Computed values

1. InAlO3 (space group R3c): DFT-PBE stiffness matrix element C33 242.2 GPa, stiffness matrix element C44 83.52 GPa, Poisson's ratio (Voigt–Reuss–Hill average) 0.264, polycrystalline longitudinal sound velocity 7.005 km/s, polycrystalline transverse sound velocity 3.966 km/s, Debye temperature from elastic wave velocities 598.9 K
2. wurtzite InP (space group P63mc): RPBE+D3 stiffness matrix element C33 124.0 GPa, stiffness matrix element C44 24.80 GPa, Poisson's ratio (Voigt–Reuss–Hill average) 0.286, empirical-model Hv 4.554 GPa, polycrystalline longitudinal sound velocity 4.659 km/s, polycrystalline transverse sound velocity 2.550 km/s; vs experimental value: InP (F-43m): microindentation hardness 435 kgf/mm², or 4.27 GPa, longitudinal speed of sound 4.99 km/s; InP (zincblende, F-43m): Poisson's ratio 0.37 (single crystal, 300 K, stress and strain within (111) plane, derived from measured elastic constants, ultrasound velocity), transverse speed of sound 3.103 km/s (300 K, one of two shear modes)
3. PbSnTe2 (space group R-3m): DFT-PBEsol stiffness matrix element C33 67.91 GPa, stiffness matrix element C44 48.19 GPa
4. Zn2AsI (space group R3m): WC stiffness matrix element C33 47.46 GPa, stiffness matrix element C44 8.28 GPa
5. silver subfluoride (Ag2F): DFT-PBE stiffness matrix element C33 183.2 GPa, stiffness matrix element C44 12.03 GPa, Poisson's ratio (Voigt–Reuss–Hill average) 0.399, polycrystalline longitudinal sound velocity 3.503 km/s, polycrystalline transverse sound velocity 1.437 km/s, Debye temperature from elastic wave velocities 194.2 K
6. GaBAs2 (space group P-4m2), on the lattice of GaBP2: DFT-PBEsol stiffness matrix element C33 268.1 GPa, stiffness matrix element C44 79.01 GPa, Poisson's ratio (Voigt–Reuss–Hill average) 0.321, polycrystalline longitudinal sound velocity 6.530 km/s, polycrystalline transverse sound velocity 3.356 km/s, Debye temperature from elastic wave velocities 449.1 K
7. WSiC2 (space group P3m1): DFT-PBEsol stiffness matrix element C33 513.5 GPa, stiffness matrix element C44 50.85 GPa
8. RbLaSn2O6 (space group P4/mmm): DFT-PBEsol stiffness matrix element C33 301.5 GPa, stiffness matrix element C44 83.08 GPa, Poisson's ratio (Voigt–Reuss–Hill average) 0.255, polycrystalline longitudinal sound velocity 6.360 km/s, polycrystalline transverse sound velocity 3.646 km/s, Debye temperature from elastic wave velocities 505.7 K
9. Al2AsSb (space group P-4m2), on the lattice of Ga2AsSb: PBE+D3(BJ) stiffness matrix element C33 90.79 GPa, stiffness matrix element C44 43.51 GPa, Poisson's ratio (Voigt–Reuss–Hill average) 0.263, polycrystalline longitudinal sound velocity 5.135 km/s, polycrystalline transverse sound velocity 2.913 km/s, Debye temperature from elastic wave velocities 325.6 K
10. Nb3Al3C5 (space group P6_3/mmc): DFT-PBEsol stiffness matrix element C33 351.6 GPa, stiffness matrix element C44 185.0 GPa, Poisson's ratio (Voigt–Reuss–Hill average) 0.230, polycrystalline longitudinal sound velocity 8.742 km/s, polycrystalline transverse sound velocity 5.179 km/s, Debye temperature from elastic wave velocities 766.7 K
11. CaZnO2 (space group P3m1): BLYP stiffness matrix element C33 118.1 GPa, stiffness matrix element C44 22.55 GPa, Poisson's ratio (Voigt–Reuss–Hill average) 0.367, polycrystalline longitudinal sound velocity 5.663 km/s, polycrystalline transverse sound velocity 2.598 km/s, Debye temperature from elastic wave velocities 349.6 K
12. MgGeN2 (magnesium germanium nitride) (space group P3m1): DFT-PBEsol stiffness matrix element C33 279.3 GPa, stiffness matrix element C44 54.96 GPa, Poisson's ratio (Voigt–Reuss–Hill average) 0.280, polycrystalline longitudinal sound velocity 7.357 km/s, polycrystalline transverse sound velocity 4.067 km/s, Debye temperature from elastic wave velocities 589.8 K
13. LiMgSb (space group P4/nmm): DFT-r2SCAN stiffness matrix element C33 75.52 GPa, stiffness matrix element C44 36.49 GPa
14. wurtzite beryllium selenide (space group P6_3mc): DFT-PBE stiffness matrix element C33 172.9 GPa, stiffness matrix element C44 44.27 GPa
15. Ga2AlN3 (space group P3m1): DFT-PBE stiffness matrix element C33 385.9 GPa, stiffness matrix element C44 92.40 GPa, Poisson's ratio (Voigt–Reuss–Hill average) 0.251, empirical-model Hv 16.24 GPa, polycrystalline longitudinal sound velocity 7.988 km/s, polycrystalline transverse sound velocity 4.608 km/s
16. InBSb2 (space group R3m): optB88-vdW stiffness matrix element C33 109.5 GPa, stiffness matrix element C44 22.88 GPa, Poisson's ratio (Voigt–Reuss–Hill average) 0.303, empirical-model Hv 3.294 GPa, polycrystalline longitudinal sound velocity 3.725 km/s, polycrystalline transverse sound velocity 1.980 km/s
17. CuAu-type InGaP2: DFT-PBEsol stiffness matrix element C33 113.3 GPa, stiffness matrix element C44 52.20 GPa, Poisson's ratio (Voigt–Reuss–Hill average) 0.271, empirical-model Hv 6.094 GPa, polycrystalline longitudinal sound velocity 5.333 km/s, polycrystalline transverse sound velocity 2.988 km/s
18. GeSiC2 (space group R3m): DFT-PBE stiffness matrix element C33 471.5 GPa, stiffness matrix element C44 144.9 GPa
19. TiSSe (space group P3m1): PBE+D3(BJ) stiffness matrix element C33 49.68 GPa, stiffness matrix element C44 10.00 GPa
20. MgBe2N2 (space group P-3m1): PBEsol+D3 stiffness matrix element C33 456.5 GPa, stiffness matrix element C44 194.7 GPa, Poisson's ratio (Voigt–Reuss–Hill average) 0.140, polycrystalline longitudinal sound velocity 12.12 km/s, polycrystalline transverse sound velocity 7.841 km/s, Debye temperature from elastic wave velocities 1307 K
21. InAl2P3 (space group P3m1), on the lattice of InAl2As3: DFT-PBE stiffness matrix element C33 104.5 GPa, stiffness matrix element C44 33.73 GPa, Poisson's ratio (Voigt–Reuss–Hill average) 0.160, polycrystalline longitudinal sound velocity 5.682 km/s, polycrystalline transverse sound velocity 3.615 km/s, Debye temperature from elastic wave velocities 402.5 K
22. AuAg2In (space group P-6m2): DFT-PBEsol stiffness matrix element C33 157.1 GPa, stiffness matrix element C44 29.06 GPa, free-carrier plasma energy averaged over all directions 7.234 eV, in-plane Drude plasma frequency 7.214 eV, ωp ∥ c 7.275 eV, directionally averaged resistivity–mean free path product 11.21 10⁻¹⁶ Ω m²
23. YAlO3 (yttrium orthoaluminate) (space group R32): DFT-PBEsol stiffness matrix element C33 229.3 GPa, stiffness matrix element C44 75.28 GPa, Poisson's ratio (Voigt–Reuss–Hill average) 0.313, polycrystalline longitudinal sound velocity 7.707 km/s, polycrystalline transverse sound velocity 4.024 km/s, Debye temperature from elastic wave velocities 597.0 K; vs experimental value: YAlO3 (Pnma): longitudinal speed of sound 8.13 km/s (at room temperature, from the elastic moduli and density); YAlO3 (perovskite structure, Pnma): transverse speed of sound 4.57 km/s (polycrystal)
24. HgMgSeTe (space group R3m): DFT-PBE stiffness matrix element C33 59.37 GPa, stiffness matrix element C44 11.31 GPa, Poisson's ratio (Voigt–Reuss–Hill average) 0.337, polycrystalline longitudinal sound velocity 3.158 km/s, polycrystalline transverse sound velocity 1.565 km/s, Debye temperature from elastic wave velocities 164.9 K
25. In2AlP3 (space group P3m1), on the lattice of In2AlAs3: DFT-r2SCAN stiffness matrix element C33 108.3 GPa, stiffness matrix element C44 32.68 GPa, Poisson's ratio (Voigt–Reuss–Hill average) 0.185, polycrystalline longitudinal sound velocity 5.082 km/s, polycrystalline transverse sound velocity 3.159 km/s, Debye temperature from elastic wave velocities 347.6 K
26. CdZnSn2O6 (space group R3): DFT-PBE stiffness matrix element C33 162.4 GPa, stiffness matrix element C44 20.42 GPa, Poisson's ratio (Voigt–Reuss–Hill average) 0.367, polycrystalline longitudinal sound velocity 5.175 km/s, polycrystalline transverse sound velocity 2.373 km/s, Debye temperature from elastic wave velocities 340.9 K
27. CuAu-ordered Ga2PAs: PBE+rVV10L stiffness matrix element C33 114.3 GPa, stiffness matrix element C44 57.79 GPa, Poisson's ratio (Voigt–Reuss–Hill average) 0.237, empirical-model Hv 6.918 GPa, polycrystalline longitudinal sound velocity 5.352 km/s, polycrystalline transverse sound velocity 3.142 km/s
28. wurtzite zinc oxide (space group P6_3mc): PBE+D3(BJ) stiffness matrix element C33 222.1 GPa, stiffness matrix element C44 33.42 GPa, Poisson's ratio (Voigt–Reuss–Hill average) 0.366, polycrystalline longitudinal sound velocity 5.800 km/s, polycrystalline transverse sound velocity 2.666 km/s, Debye temperature from elastic wave velocities 388.5 K; vs experimental value: C33 209.5 GPa (hexagonal), C44 42.5 GPa (at room temperature, on a single crystal), Poisson's ratio 0.348 (ceramic, 298 K, 1.8% porosity), longitudinal speed of sound 6.37 km/s (303 K), transverse speed of sound 2945 m/s, or 2.945 km/s (single crystal, thickness shear mode), Debye temperature 416 K
29. Co2NF (space group P-4m2): DFT-PBEsol stiffness matrix element C33 332.2 GPa, stiffness matrix element C44 5.12 GPa, Poisson's ratio (Voigt–Reuss–Hill average) 0.427
30. InSc2N3 (space group I4/mmm): DFT-PBE stiffness matrix element C33 300.9 GPa, stiffness matrix element C44 133.5 GPa, Poisson's ratio (Voigt–Reuss–Hill average) 0.227, polycrystalline longitudinal sound velocity 7.827 km/s, polycrystalline transverse sound velocity 4.650 km/s, Debye temperature from elastic wave velocities 668.2 K
31. 1T-hafnium diselenide (space group P-3m1): PBE+D3(BJ) stiffness matrix element C33 46.23 GPa, stiffness matrix element C44 14.25 GPa, Poisson's ratio (Voigt–Reuss–Hill average) 0.204
32. ZrSSe (space group P3m1): PBE+D3(BJ) stiffness matrix element C33 46.85 GPa, stiffness matrix element C44 13.41 GPa